{"compound": "NiLa3Si3(0 1 0) surface", "space_group": "No. 44", "system": "6.5 Å film", "method": "EV93", "average DOS within approximately ±0.2 eV of the Fermi level [states/eV per atom]": 1.219}
{"compound": "ZrZn2F8(0 0 1) surface", "space_group": "No. 12", "system": "8.5 Å film", "method": "PBEsol", "surface energy per unit area [J/m²]": 0.10}
{"compound": "In2AuNi2", "space_group": "No. 127", "method": "BEEF-vdW", "average DOS within approximately ±0.2 eV of the Fermi level [states/eV per atom]": 0.510}
{"compound": "NiTa2O6", "space_group": "P42/mnm", "system": "(100) surface, 4.7 Å film", "method": "r2SCAN+rVV10", "net magnetic moment μ [μ_B/atom]": 0.22}
{"compound": "Zn3La5", "space_group": "No. 123", "method": "r2SCAN+SOC", "average DOS within approximately ±0.4 eV of the Fermi level [states/eV per atom]": 1.034}
{"compound": "ZrLaSbO6", "space_group": "No. 149", "method": "BLYP", "calculated maximum bandgap in the neighbourhood of the Fermi energy [eV]": 3.358, "calculated ε(lowest unoccupied) − ε(highest occupied) [eV]": 3.358}
{"compound": "SnCs2Br2Cl4", "space_group": "No. 139", "system": "I at the Br position, 1 in 8", "method": "DD-r2SCANH", "remark": "doubtful", "calculated maximum bandgap in the neighbourhood of the Fermi energy [eV]": 4.548}
{"compound": "3R-FeCuO2", "system": "Zn at the Cu position, 25% Zn", "method": "PBEsol", "remark": "doubtful: the cells may be in different spin or electronic states, so their differences needn't come from the stated change", "total magnetic moment per cell [μ_B]": 14.63, "maximum local spin moment [μ_B]": 3.485}
{"compound": "MoB3", "space_group": "No. 166", "system": "S at the B position, 1 in 24", "method": "PBEsol", "average DOS within approximately ±0.4 eV of the Fermi level [states/eV per atom]": 0.246}
{"compound": "Ni15Fe4Mn", "space_group": "No. 123", "system": "Cu at the Fe position (site 2 of 2), 25% Cu", "method": "r2SCAN+rVV10", "average DOS within approximately ±0.4 eV of the Fermi level [states/eV per atom]": 0.623, "spin polarisation near the Fermi level [%]": -52.38, "total magnetic moment per cell [μ_B]": 22.88, "maximum local spin moment [μ_B]": 3.607}
{"compound": "CrAg2Br6", "space_group": "No. 148", "method": "optB88-vdW", "remark": "doubtful: the smearing may have much effect on the result", "net magnetic moment μ [μ_B/atom]": 0.28}
{"compound": "Rh4ScLa2P3", "space_group": "No. 115", "method": "r2SCAN+SOC", "average DOS within approximately ±0.4 eV of the Fermi level [states/eV per atom]": 0.544}
{"compound": "Fe4Pd4Ni5", "space_group": "I4/m", "system": "(100) surface, 4.7 Å film", "method": "PET-OMat-S (machine-learned potential)", "surface energy per unit area [J/m²]": 1.98}
{"compound": "rhombohedral NdOF", "space_group": "R-3m", "experimental value": "a = 3.95, c = 19.628 Å (diffraction); NdOF (phase not stated): density 6.69 g/cm³", "method": "PBEsol", "a-axis length [Å]": 3.912, "lattice parameter c [Å]": 19.50, "theoretical density [g/cc]": 6.913, "mean nearest-neighbour distance [Å]": 2.372, "minimum interatomic distance [Å]": 2.313}
{"compound": "YLa2Mg", "space_group": "No. 119", "system": "neutral Mg-on-La antisite defect (site 2 of 2), 36-atom cell, from the pure elements", "method": "SevenNet-0 (machine-learned potential)", "E_f [eV]": -0.20}
{"compound": "Ni2Pd9Mn", "space_group": "No. 123", "system": "neutral Mn-on-Pd antisite defect (site 1 of 4), 48-atom cell", "method": "N12", "average DOS within approximately ±0.4 eV of the Fermi level [states/eV per atom]": 1.364, "spin polarisation near the Fermi level [%]": -26.08, "total magnetic moment per cell [μ_B]": 34.26, "maximum local spin moment [μ_B]": 3.773}
{"compound": "Hf3Si2", "space_group": "No. 127", "system": "Rh at the Si position, 1 in 12", "method": "r²SCAN", "a-axis length [Å]": 7.008, "lattice parameter c [Å]": 3.678, "avg. dopant–NN distance (9 neighbors) [Å]": 2.753, "atomic volume change ΔΩ/Ω0 [%]": 0.704}
{"compound": "Zn4Hg3S7", "space_group": "No. 119", "system": "Cl at the S position (site 2 of 4), 1 in 14", "method": "HSE06", "remark": "doubtful: it includes the strain energy of another functional's geometry", "energy of substitution [eV]": 0.86}
{"compound": "Al6RuSi2", "space_group": "No. 189", "method": "PBEsol+DMFT", "largest long-lived d-shell local moment in the paramagnetic state [μ_B]": 0.062, "maximum instantaneous local moment of a d shell [μ_B]": 1.330, "mass enhancement m*/m": 1.023}
{"compound": "TaRh2Al", "space_group": "P4/mmm", "method": "r²SCAN", "a-axis length [Å]": 2.885, "lattice parameter c [Å]": 6.920, "theoretical density [g/cc]": 11.93, "mean nearest-neighbour distance [Å]": 2.624, "minimum interatomic distance [Å]": 2.571}
{"compound": "AlCuCa", "system": "(100) film, about 14 Å thick (on the ordered crystal's own axes), with Pt for the outermost Cu", "method": "HSE06", "calculated bandgap energy [eV]": 0.00}
{"compound": "CuAgCa4N2", "space_group": "No. 38", "method": "HISS", "calculated bandgap energy [eV]": 0.00}
{"compound": "Cu4MnSc5(1 1 0) surface", "space_group": "No. 123", "system": "6.7 Å film", "method": "LDA", "remark": "doubtful", "spin polarisation near the Fermi level [%]": -14.91}
{"compound": "Hf3TiSe8", "space_group": "R-3m", "method": "rev-vdW-DF2", "enthalpy of formation [eV per atom]": -1.28}
{"compound": "Sc6GeTe5(1 0 0) surface", "space_group": "No. 12", "system": "10.0 Å film", "method": "r²SCAN", "calculated bandgap energy [eV]": 0.00}
{"compound": "FeCo2Ni", "space_group": "R3m", "system": "(11-20) surface, 6.2 Å film", "method": "PBEsol", "surface energy per unit area [J/m²]": 2.80}
{"compound": "CoOsF6", "space_group": "R-3", "system": "(11-20) surface, 5.2 Å film", "method": "HSE06", "calculated bandgap energy [eV]": 2.47}
{"compound": "Cd3HgZnS5", "space_group": "R3m", "system": "(11-20) surface, 8.1 Å film", "method": "HSE06", "calculated minimum direct energy gap [eV]": 2.411}
{"compound": "ordered Sn0.125Ge0.625Si0.25", "space_group": "No. 82", "method": "GFN1-xTB (tight binding)", "calculated ε(lowest unoccupied) − ε(highest occupied) [eV]": 0.082}
{"compound": "Al2Pt3Sc(10-10) surface", "space_group": "No. 194", "system": "3.7 Å film", "method": "HSE06", "remark": "doubtful: it includes the strain energy of another functional's geometry", "surface energy per unit area [J/m²]": 2.00}
{"compound": "RuY3Ba", "space_group": "No. 194", "method": "PBEsol", "remark": "without LO-TO splitting", "highest Γ-point phonon frequency [cm⁻¹]": 207}
{"compound": "Cu9LaSr2", "space_group": "No. 12", "system": "neutral Cu-site vacancy (site 3 of 3), 36-atom cell", "method": "HISS", "average DOS within approximately ±0.4 eV of the Fermi level [states/eV per atom]": 0.403}